Simulation summary

## tetragonal InGa$_{3}$Ba [I4mm]
PET-OMAD-S (machine-learned potential) results
heat of formation: -0.41 eV/atom

## tetragonal CuTaHf [P4/mmm]
r2SCAN+rVV10 results
average DOS within approximately ±0.2 eV of the Fermi level: 0.889 states/eV per atom

## ZnZr3N [Pmmm]
GAM results
heat of formation: -0.48 eV/atom

## Pt8NiPd [P4/m], -0.8% biaxial strain in the (001) plane
CHGNet 0.3.0 (machine-learned potential) results
softest optical mode frequency at q = 0 (negative if unstable): 52.15 1/cm

## rhombohedral SnFeF$_{6}$ [R$\bar{3}$]
MS0 results
net spin moment: 0.50 μ_B/atom

## cubic ZnNiRhSc [F$\bar{4}$3m]
hybrid DFT (HSE06) results
volume per atom: 14.2 Å³/atom

## trigonal ZnVCaF$_{6}$ [P312], +2.4% biaxial strain in the (0001) plane
MACE-MPA-0 (machine-learned potential) results
remark: without LO-TO splitting
highest-frequency Γ mode without LO–TO splitting: 411 1/cm

## Zr2MgAl [Pmmm], on the lattice of Zr2ZnAl
MS-B86bl results
calculated energy gap: 0.00 eV

## cubic Pt$_{3}$V [Pm$\bar{3}$m], -2% uniaxial strain along [111]
MEAM (force field) results
volume per atom: 14.3 Å³/atom
experimental value: unstrained Pt3V (Pm-3m): volume = 14.59 Å³/atom (diffraction)

## rhombohedral Al$_{2}$In$_{3}$As$_{5}$ [R3m], at 2 GPa
hybrid DFT (HSE06) results
volume per atom: 25.4 Å³/atom

## monoclinic Y$_{2}$Se$_{3}$ [C2/m], -3% biaxial strain in the (001) plane
WC results
calculated minimum direct band gap: 1.643 eV

## monoclinic TaWGe$_{2}$Si$_{2}$ [Cm]
DFT (r2SCAN) results
electron-phonon resistivity at 300 K: 15.5 uOhm cm

## Ir3PtSn8 [Pm-3m]
DFT (r2SCAN) results
volume per atom: 21.7 Å³/atom

## monoclinic Ti$_{2}$LaKO$_{6}$ [C2/m], -2% uniaxial strain along [010]
CAM-B3LYP+SOC results
calculated energy gap: 8.16 eV

## SrRhAs [P63/mmc]
DFT-LDA results
remark: without LO-TO splitting
highest-frequency Γ mode without LO–TO splitting: 264 1/cm

## orthorhombic Pd$_{5}$Hf [Cmmm]
hybrid DFT (HSE06) results
remark: without LO-TO splitting
highest-frequency Γ mode without LO–TO splitting: 201 1/cm